Computed values

cubic Hf$_5$SnN$_8$ (space group F-43m) by PBEsol → calculated smallest direct gap 0.870 eV
rhombohedral AlPd$_2$Ti$_2$P (space group R3m) by r2SCANh → calculated smallest direct gap 1.117 eV
Zr2GeSiO8 (space group I-4), +1.6% uniaxial strain along [100] by HSE06@PBE → calculated smallest direct gap 6.108 eV
fluorite-type silicon(IV) oxide by HSE06@PBE → calculated smallest direct gap 3.639 eV [expt.: SiO2 (P42/mnm): optical gap 8.75 eV (single crystal, 290 K, optical absorption threshold)]
rhombohedral Li$_5$F$_3$Cl$_2$ (space group R-3m), under an applied pressure of 1.5 GPa by LAK → calculated smallest direct gap 5.546 eV
orthorhombic indium(II) sulfide, -2.25% (001) biaxial strain by LDA (VWN) → calculated smallest direct gap 1.145 eV [expt.: unstrained InS (orthorhombic, Pnnm): smallest direct gap 2.58 eV (single crystal, 10 K, optical absorption)]
Sn2GeSiO8 (space group Cmm2) by HSEsol → calculated smallest direct gap 3.311 eV
K2PO3F (space group Pnma), +1.2% uniaxial strain along [100] by HSE06@PBE → calculated smallest direct gap 6.431 eV
monoclinic ZrHfGe$_2$O$_8$ (space group P2) by r2SCAN0 → calculated smallest direct gap 6.294 eV
trigonal Sc$_3$C$_2$Cl (space group P-3m1) by WC → calculated smallest direct gap 0.394 eV
cubic Y$_3$BePS$_4$ (space group P-43m), -1.5% (001) biaxial strain by PBE0@PBE → calculated smallest direct gap 3.213 eV
monoclinic zirconium oxide (space group P2$_1$/c), -4.5% (001) biaxial strain by GW (G0W0 from PBEsol) → calculated smallest direct gap 5.748 eV [expt.: unstrained ZrO2 (monoclinic, P21/c): smallest direct gap 5.3 eV (electron energy loss spectroscopy)]
rhombohedral Pd$_2$KO$_3$ (space group R-3m), +1% (0001) biaxial strain by PBE0@PBE → calculated smallest direct gap 2.677 eV
orthorhombic SnPb$_3$S$_2$Se$_2$ (space group Pmmm), under uniaxial strain of -1% in the [100] direction by HSEsol → calculated smallest direct gap 0.215 eV
cubic SnSe$_2$O$_6$ (space group Pa-3), under uniaxial strain of +1.5% in the [001] direction by HSE06@PBE → calculated smallest direct gap 4.707 eV
trigonal ScInN$_2$ (space group P3m1), same cell size and shape as InGaN$_2$ by WC → calculated smallest direct gap 0.552 eV
monoclinic InScSi$_2$O$_7$ (space group C2), +2% (010) biaxial strain by PBE0 → calculated smallest direct gap 6.138 eV
Sn$_2$SeTe, nanosheet by HSE03 → calculated smallest direct gap 0.636 eV
monoclinic SnGeSi$_2$O$_8$ (space group P2/m) by HSE06@PBE → calculated smallest direct gap 4.012 eV
monoclinic ZrHfI$_4$Cl$_4$ (space group P2), same cell size and shape as HfZrBr$_4$Cl$_4$ by PBE+D3(BJ) → calculated smallest direct gap 1.520 eV
hexagonal Ga$_2$TeSe (space group P-6m2), under an applied pressure of 4 GPa by GW (G0W0 from PBE) (remark: doubtful: the step to a band edge, which was taken from another method's bands, may not hold here) → calculated smallest direct gap 0.901 eV [expt.: GaTe0.5Se0.5 (alloy, monoclinic, C2/m): band gap 1.8 eV (nanostructure, photoluminescence)]
Zn2HfSnO6 (space group R3), [0001], [11-20] shear strain component = +4.5% by PBE → calculated smallest direct gap 2.499 eV
orthorhombic boron nitride (space group Fmm2) by LDA → calculated smallest direct gap 4.368 eV [expt.: BN (hexagonal layered, P63/mmc): smallest direct gap 6.36 eV (film, 300 K, photocurrent excitation spectroscopy)]
monoclinic GeSiO$_4$ (space group Pc) by LDA → calculated smallest direct gap 4.640 eV